Simulation summary

Calculations on RbGa2TiSbO8 (space group P4_2/m, #84) with r²SCAN yield a calculated density of 5.56 g/cm³, a formation energy ΔEcp relative to the most competing phases of 18 meV per atom and an atomization energy per atom of 5.03 eV atom⁻¹.

Calculations on tungsten disulfide (WS2) (space group P-62c, #190) with r²SCAN+D4 yield a calculated band-gap energy of 1.40 eV. Experimentally, WS2 (P63/mmc) has a band gap of 1.49 eV (scanning tunnelling spectroscopy).

With r²SCAN, we obtain for the (104) facet of VFeRuAl (space group P4/nmm, #129) a WF of 4.71 eV.

With PBEsol, we obtain for TiTaB3 (space group Cmcm, #63) a formation energy of -1.01 eV atom⁻¹.

With an estimate of Ce³⁺'s light (PBEsol ΔSCF and a learned potential's force constants), we obtain for SrCaO2 (space group P4/mmm, #123) a Ce(III) luminescence Stokes shift (est.) of 0.50 eV and an est. emission FWHM per band (Ce³⁺ doublet, 300 K) of 284 meV.

With an estimate of Ce³⁺'s light (PBEsol ΔSCF and a learned potential's force constants), we obtain for gadolinium oxyhydroxide (GdO(OH)) (space group P2_1/m, #11) a Ce(III) luminescence Stokes shift (est.) of 0.24 eV and an est. emission FWHM per band (Ce³⁺ doublet, 300 K) of 216 meV.

Calculations on CaBiZnVO6 (space group Pnma, #62) with HSE06 yield a calculated direct gap Eg^dir of 4.46 eV.

With r²SCAN, we obtain for NiCu12Ga3 (space group P63/mmc) a magnetic moment of 0.00 μ_B/atom.

Calculations on Al8SnO14 (space group C2/m, #12) with r²SCAN yield a magnetic moment of 0.00 μ_B/atom.

With r²SCAN, we obtain for Ti7TeO16 (space group P1, #1) a magnetic moment of 0.00 μ_B/atom.

Calculations on BiTi2Ta(PO4)6 (space group R3, #146) with r²SCANh yield a calculated direct gap Eg^dir of 3.02 eV, a calculated SOC-corrected band gap of 3.05 eV, a calculated density of 3.78 g/cm³ and a formation energy ΔEcp relative to the most competing phases of 49 meV per atom.

Calculations on the (101) surface of Li2CuSbS4 (space group I-42m) with r²SCAN yield a surface energy γ of 0.38 J/m².

Calculations on OsPt3 (space group R-3m, #166) with r²SCAN yield a formation energy of 0.06 eV atom⁻¹.

With r²SCAN, we obtain for In2Al2C (space group R-3m, #166) a volume of 16.5 Å3/atom.

With r²SCAN+rVV10, we obtain for Cd2Zn2PSe2Br (space group Pc, #7) a volume of 25.5 Å3/atom.

Calculations on the neutral point defect Vac_Cd in TlMg5Cd2InSe8 (space group P2/m, #10) with r²SCAN yield a vacancy-induced Δμ_tot of 0.00 μ_B.

With r²SCAN, we obtain for the (012) facet of IrPd2Sb3 (space group Pnma, #62) a surface energy γ of 0.88 J/m².

With HSE06, as a correction to r²SCAN+rVV10, we obtain for the (10-14) surface of BaGe(BO3)2 (space group R-3) an IP_HSE06 of 7.76 eV and an electron affinity (EA) from the HSE06 hybrid functional of 1.60 eV.

Calculations on a neutral Nb vacancy in MgNb2O4 (space group Pbcn) (Nb-rich) with PBEsol yield an E_form of 3.13 eV.

With r²SCAN, we obtain for Nb2Mo2O11 (space group Imm2) an ε∞ (r2SCAN) of 4.90.

With r²SCAN, we obtain for the neutral point defect Vac_O in RbBa3Ir6O19 (space group R3, #146) (O-rich conditions) an E_form of 0.32 eV.

With r²SCAN+rVV10, we obtain for Ca3CdZnAs2S2 (space group R-3m, #166) a formation energy of -1.50 eV atom⁻¹.

Calculations on NaZr3Pd2N (space group Fd-3m) with PBEsol yield a calculated density of 7.60 g/cm³, a formation energy ΔEcp relative to the most competing phases of 235 meV per atom and a density of states at the Fermi level of 0.63 per eV per atom.

With r²SCAN+rVV10, we obtain for In6As2Se5S (space group Cm, #8) a formation energy of -0.59 eV atom⁻¹.